DFT results

With DFT-r2SCAN, we obtain for SrBaO2(10-17) surface in R-3m, No. 166 a surface energy of 0.7 J/m2.

Calculations on CuP15 in P-1 with the study of doping limits (r²SCAN+rVV10, against HSE06's band edges) yield a p-type doping limit above the VBM of 0.69 eV, an n-type doping limit below the CBM of 0.49 eV and a lesser of the p-type doping limit above EV and the n-type doping limit below EC of 0.49 eV.

With r²SCAN+rVV10, we obtain for Be2TeSe in Cmmm, No. 65 a formation energy of -0.6 eV atom⁻¹.

Calculations on Cu4NiGe in P4/nmm, No. 129 with DFT-r2SCAN yield a mass density of 9.07 g/cm^3, a signed distance to the hull of all other phases (positive above) of 42 meV per atom, a cohesion energy of 4.06 eV atom⁻¹ and a density of states at the Fermi level of 0.43 per eV per atom.

Calculations on NbBi3O7 in C2221, No. 20 with derived from the study of a defect (r²SCAN, against HSE06's band edges), and from the study of self-trapping (r²SCAN, with the carrier's self-interaction removed) yield a hole-to-proton replacement energy of -1.02 eV.

With the study of adsorption in HSE06+D4 (starting from r²SCAN's structures), we obtain for WZr15N16(100) surface in Im-3m, No. 229 an energy of adsorption of hydrogen from D4-corrected HSE06 of -1.01 eV.

With DFT-r2SCAN, we obtain for Mo2Ta2O11 in R-3m, No. 166 a formation energy of -2.6 eV atom⁻¹.

With r²SCAN+rVV10, we obtain for BiAs in R3 (no spin) a mass density of 7.86 g/cm^3, a cohesion energy of 2.76 eV atom⁻¹ and a density of states at the Fermi level of 0.142 per eV per atom.

With DFT-r2SCAN, we obtain for RuNiLa2Ge2 in P-4m2, No. 115 a shear modulus G of 30 GPa and a Young's modulus of elasticity of 78 GPa.

With r²SCAN+rVV10, we obtain for W2Te3Se in Cmce, No. 64 a net magnetic moment μ of 0.0 μB/atom.

Calculations on Mn3GeAs2(10-12) surface in P63/mmc, No. 194 with DFT-r2SCAN yield a surface energy of 1.1 J/m2.

With DFT-r2SCAN, we obtain for π-LuBO3 a mean atomic volume of 11 Å^3/atom. Experimentally, LuBO3 (R-3c) has a volume of 11.31 Å³/atom (diffraction).